Computed values

- hafnium titanium oxide HfTiO₄ (I4₁/amd): PBE0 theoretical direct band gap 5.978 eV
- HgSc₂Se₂Te₂ (R3m): SCAN (remark: doubtful: the gap is so narrow that the bands may be crossed or inverted) theoretical direct band gap 0.822 eV
- GeSi9 (I-4m2): HSEsol theoretical direct band gap 1.037 eV
- AsBi₅Se₃Te₃ (P3m1), +3% biaxial (0001) strain at constant perpendicular cell length: RPBE+D3 (remark: doubtful: the k-points may have missed a band edge, or a crossing of bands) theoretical direct band gap 0.165 eV
- β-Lu₂O₇Si₂, +2.4% [100] uniaxial strain, lateral dimensions fixed: PBE0@PBE theoretical direct band gap 7.272 eV [experiment: unstrained Lu2O7Si2 (C2/m): optical gap 7.15 eV (10 K, exciton peak in synchrotron VUV luminescence excitation)]
- AlNaO₆Si₂ (C2/c), keeping the NaScSi₂O₆ lattice: HSEsol theoretical direct band gap 6.149 eV
- bromellite (BeO): HSE06@PBE theoretical direct band gap 9.507 eV [experiment: band gap 10.5 eV (wurtzite, approximate value)]
- Y4MgZnSe8 (F-43m): vdW-DF theoretical direct band gap 0.859 eV
- sodium rhenium oxide NaReO₄ (I4₁/a): PBE theoretical direct band gap 3.800 eV
- CdZn2O3 (P63mc): PBEsol theoretical direct band gap 0.155 eV
- CdI2-type HfS₂, +2% uniaxial deformation along [112̄0]: HSE06@PBE theoretical direct band gap 2.763 eV
- GeO₆SnZn₂ (R3), +3% uniaxial deformation along [0001]: HSE06@PBE theoretical direct band gap 3.017 eV
- α-PbO2-type O₂Sn: HSEsol theoretical direct band gap 2.944 eV [experiment: O2Sn (Pbcn): band gap 3.74 eV (film, optical transmission)]
- MgCd2Zn2Te5 (Imm2): PBEsol theoretical direct band gap 1.058 eV
- AsCa₂Cd₂I₂Sb (Fmm2), [001], [100] shear strain component = +2.4%: PBE0@PBE theoretical direct band gap 2.639 eV
- CrSi2 (P6422): PBE theoretical direct band gap 0.524 eV [experiment: smallest direct gap 0.67 eV (optical absorption)]